First-principles data

BrCsO3 (No. 160)
functional: LAK
calculated energy band gap: 4.9 eV

PbSi7 (R3)
functional: HSE06
calculated energy band gap: 0.0 eV

HfSSe (P3m1), +1% biaxial strain in the (0001) plane
functional: HSE06+D3(BJ)
calculated energy band gap: 1.1 eV

MgO3Zn2 (No. 119), at 15 GPa
functional: LDA
calculated energy band gap: 1.6 eV
measured: MgO3Zn2 (alloy, P63mc): band gap = 3.99 eV (film, optical transmission)

CO8Si3 (No. 5)
functional: DD-RSH-CAM
calculated energy band gap: 10.8 eV

N4Sc2W (No. 70)
functional: HSE06
calculated energy band gap: 1.7 eV

Be3CdSeTe3 (R3m)
functional: PBEsol
calculated energy band gap: 0.8 eV

CdCsF6Li (No. 149)
functional: HSE06
calculated energy band gap: 0.0 eV

ordered Sr2Sb0.5As0.5 (No. 123)
functional: HSE06
calculated energy band gap: 0.0 eV

SSe3SiSn (No. 8)
functional: HISS
calculated energy band gap: 1.3 eV

Au4BrClCs6 (No. 139)
functional: GW (G₀W₀@r²SCAN)
calculated energy band gap: 3.2 eV

Br5Li3Tl2 (No. 12)
functional: HSE06
calculated energy band gap: 4.0 eV

AlOTi2 (No. 194)
functional: SCAN
calculated energy band gap: 0.0 eV

Cu2HgSe2SnTe2 (No. 42)
functional: HSE06
remark: doubtful
calculated energy band gap: 0.2 eV

KLa2TaS4O2 (P-1)
functional: DD-r²SCANH
calculated energy band gap: 2.9 eV

Ag3NiIn2 (Pm)
functional: HISS
remark: doubtful: it relaxed to a cell whose proportions differ from the given one's by over 8%
calculated energy band gap: 0.0 eV

ordered Mg0.5Cd0.5S (No. 122)
functional: HSE06
calculated energy band gap: 3.2 eV

AgInSr (No. 44), (001)-plane biaxial strain: -0.75%
functional: HSE06
calculated energy band gap: 0.0 eV

PdPt2Sb2 (No. 166), +1% strain applied along the [1-100] axis
functional: HSE06
calculated energy band gap: 0.0 eV

CsCl-type AuCs (No. 221)
functional: PBEsol+SOC
calculated energy band gap: 0.8 eV
measured: optical gap = 2.6 eV (optical absorption)

CdSe (Fm-3m), at 2 GPa
functional: PBEsol
calculated energy band gap: 0.0 eV
measured: CdSe (α, P63mc) at ambient pressure: band gap = 1.74 eV (298 K)

ScPd4ZnGa2 (P4/mmm)
functional: HSE06
calculated energy band gap: 0.0 eV

GeS3SnTe (No. 156), -1.5% biaxial strain parallel to (0001), zero out-of-plane strain
functional: HSE06+D3(BJ)
calculated energy band gap: 0.0 eV

chalcopyrite As2CdGe, +3% strain applied along the [110] axis
functional: B1WC
remark: doubtful
calculated energy band gap: 0.4 eV
measured: unstrained As2CdGe (I-42d): band gap = 0.54 eV (298 K)